DFT results

rev-vdW-DF2 predicts that beta-PbO (Pbcm) (-1.6% uniaxial strain along [001]) has a volume of 19.6 Å³/atom. Experiment gives unstrained PbO (Pbcm) a volume of 19.30 Å³/atom (diffraction).
PET-MAD-S 1.6 (machine-learned potential) gives cubic Ir₇Zn (Fm3̄m, No. 225) a volume of 14.1 Å³/atom.
HSE predicts that tetragonal Hf₂NbGe₂ (P4/mbm, No. 127) has a volume of 18.0 Å³/atom.
PET-MAD-S 1.6 (machine-learned potential) gives cubic Zr₂Ru₆C (Fm3̄m, No. 225) a volume of 14.2 Å³/atom.